DFT results

| Formula | Symmetry | System | experimental value | Method | Remark | Result |
|---|---|---|---|---|---|---|
| Ge5Si3 | P3m1 | +3% biaxial strain in the (0001) plane, other dimensions held | - | PBE | doubtful | strain energy 21.28 meV per atom |
| YCd$_3$ | Fm-3m, No. 225 | at 3 GPa | YCd3 (Fm-3m) at ambient pressure: volume = 25.45 Å³/atom (diffraction) | LDA | - | volume 20.2 Å³ per atom |
| Ga$_3$Al$_2$N$_5$ | R3m, No. 160 | +1.5% biaxial strain in the (0001) plane, other dimensions held | - | r2SCAN+rVV10 | - | directional harmonic mean hole mass ⟨1/m$_h$*⟩⁻¹ 0.558 m₀ |
| beta-quartz SiO$_2$ | - | - | a = 5.01, c = 5.47 Å (high quartz (hexagonal), high-temperature form), density = 2.53 g/cm³ (β-quartz) | r2SCAN | - | cell parameter a 5.059 angstrom; unit cell dimension c 5.541 angstrom; mass density 2.437 g/cm³; mean nearest-neighbor separation 1.608 angstrom; shortest O–X distance (X in the first shell) 1.608 angstrom; d$_{max}$ from O to its first coordination shell 1.608 angstrom |
| Ge$_2$N$_2$O | Cmc2$_1$, No. 36 | - | - | SevenNet-0+D3(BJ) (machine-learned potential) | - | enthalpy of formation -0.65 eV atom⁻¹ |
| Pt3Pd3GeSi2 | P-62m | +1.2% biaxial strain in the (0001) plane | - | r2SCAN | - | cell parameter a 6.525 angstrom; unit cell dimension c 3.641 angstrom; mass density 12.78 g/cm³; mean nearest-neighbor separation 2.463 angstrom; shortest Pd–X distance (X in the first shell) 2.570 angstrom; d$_{max}$ from Pd to its first coordination shell 2.923 angstrom |
| SnGeSb$_2$Se$_5$ | R3m, No. 160 | - | - | rev-vdW-DF2 | doubtful | DOS within ~0.2 eV of E$_F$ 0.105 states/eV per atom |
| β-SrSi$_2$ | I4$_1$/amd, No. 141 | -2.4% uniaxial strain along [001] | - | MS2 | - | DOS within ~0.2 eV of E$_F$ 0.284 states/eV per atom |
| Nb$_2$Si$_3$C$_3$Sn$_2$ | R3m, No. 160 | - | - | PET-OMat-S (machine-learned potential) | without LO-TO splitting | highest phonon wavenumber at q = 0 (without LO–TO splitting) 874 cm^-1 |
| Cu$_4$In$_3$AlO$_8$ | C2/m, No. 12 | - | - | SevenNet-l3i5 (machine-learned potential) | - | G$_{VRH}$ 41.27 GPa; polycrystalline Young's modulus (Hill) 112.1 GPa; ν$_{VRH}$ 0.358; longitudinal sound speed in the polycrystalline material 5.604 km s⁻¹; isotropic aggregate V$_S$ 2.638 km s⁻¹; elastic-constant Debye temperature T$_D$ 374.1 K |
| CsCl-type CsBr | Pm-3m, No. 221 | - | - | r2SCAN | - | electron band mass 0.32 m₀ |
| ScAgSn | P-62m, No. 189 | - | - | optB86b-vdW | - | DOS within ~0.2 eV of E$_F$ 0.220 states/eV per atom |